HSE06 hybrid DFT gives BaZn3O4 (space group Cmmm, orthorhombic) a calculated band gap of 1.69 eV.

r2SCAN meta-GGA predicts that MnGa2S3O (space group P1, triclinic) has a calculated band gap of 2.18 eV.

WC predicts that SnPb5Se6 (space group P-31m, trigonal) has a calculated band gap of 0.00 eV.

vdW-DF2 gives Ba2MnTeO6 (space group Fm-3m, cubic) (remark: not the ground state) a calculated band gap of 0.00 eV.

SG4 gives Ga2AlSbTe3 (space group Cm, monoclinic) (fixed Ga2AlAsTe3 cell) (remark: doubtful: the gap is so narrow that the bands may be crossed or inverted) a calculated band gap of 0.10 eV.

DD-PBE0+SOC predicts that Y2B2O4SeS (space group Cm, monoclinic) has a calculated band gap of 4.30 eV.

DD-PBE0 gives cadmium metatantalate (space group Imm2, orthorhombic) a calculated band gap of 4.47 eV.

r2SCAN meta-GGA gives antiperovskite Ni3ZnC (+0.8% isotropic strain within the (001) plane) a calculated band gap of 0.00 eV.

B3LYP predicts that monoclinic Cu2SiS3 (+1.5% isotropic strain within the (001) plane) has a calculated band gap of 2.79 eV. In the lab, unstrained Cu2SiS3 (Cc) shows a band gap of 2.56 eV (powder).

HSE06@PBE gives CuAu-ordered GaAlAs2 (space group P-4m2) (at 1 GPa) a calculated band gap of 1.83 eV.

HSE06 hybrid DFT predicts that Mg2CdZn2O5 (space group R-3m, rhombohedral) (+1.5% uniaxial deformation along [1-100], cell otherwise fixed) has a calculated band gap of 3.08 eV.

DFT (PBEsol) predicts that LaCuAlGa2 (space group Fmm2, orthorhombic) has a calculated band gap of 0.00 eV.

HSE06+D3(BJ) gives ZnSbI (space group Cmcm, orthorhombic) a calculated band gap of 1.18 eV.

DSH gives MgCdSi2S6 (space group R3, rhombohedral) a calculated band gap of 2.61 eV.

rev-vdW-DF2 predicts that Ti2V (space group P-3m1, trigonal) has a calculated band gap of 0.00 eV.

DFT (PBEsol) gives Cu2GaScS4 (space group I-42m) (on the lattice of Cu2GaAlS4) a calculated band gap of 1.11 eV.

HSE06 hybrid DFT gives Mg2Sn2P3As (space group C2) (+2.25% biaxial strain in the (001) plane, other dimensions held) a calculated band gap of 1.62 eV.

HSE06 hybrid DFT predicts that Cu2GaAlO4 (space group P-3m1, trigonal) (under 8 GPa) has a calculated band gap of 3.08 eV. Experiment gives CuAl0.5Ga0.5O2 (alloy, R-3m) at ambient pressure a band gap of 2.84 eV (optical absorption).

DD-RSH-CAM gives Ruddlesden-Popper Ba2ZrO4 (space group I4/mmm) (-1% uniaxial strain along [100]) a calculated band gap of 5.86 eV.

PBEsol0 gives gold(III) oxide (space group Fdd2, orthorhombic) a calculated band gap of 3.36 eV.

AM05 gives NiAgCu3Al2 (space group Cm, monoclinic) a calculated band gap of 0.00 eV.

DFT (PBEsol) gives Rb2InBiIBr5 (space group P1, triclinic) (fixed K2InBiIBr5 cell) a calculated band gap of 0.88 eV.

HSE06 hybrid DFT gives omega-zirconium (space group P6/mmm, hexagonal) a calculated band gap of 0.00 eV. As measured, it has a band gap of 0 eV (ω, a metal, no gap).

HSE06 hybrid DFT predicts that PdPtSn2 (space group Pmn2_1, orthorhombic) has a calculated band gap of 0.00 eV.

HSE06 hybrid DFT gives Cs3RbN6I2 (space group P4, tetragonal) a calculated band gap of 5.19 eV.

HSE06 hybrid DFT gives Li4CuNBrCl (space group Imm2, orthorhombic) a calculated band gap of 2.51 eV.

DD-r²SCANH predicts that InAl5As3P3 (space group P3m1, trigonal) (-3% biaxial strain parallel to (0001), zero out-of-plane strain) has a calculated band gap of 1.14 eV.

HSE06 hybrid DFT predicts that BaMg2Si2 (space group I4/mmm, tetragonal) has a calculated band gap of 0.00 eV.

HSE06 hybrid DFT gives La6Sc2SO (space group Fm-3m, cubic) a calculated band gap of 0.00 eV.

HSE06 hybrid DFT predicts that antiferrodistortive strontium titanate has a calculated band gap of 3.37 eV. As measured, SrTiO3 (I4/mcm) has a band gap of 3.25 eV (perovskite, single crystal, 8 K, time-gated photoluminescence).

vdW-DF-cx predicts that Ba3HfSn2O9 (space group P-3m1, trigonal) has a calculated band gap of 2.12 eV.

HSEsol predicts that MgCd3SeTe3 (space group R3m, rhombohedral) has a calculated band gap of 1.52 eV.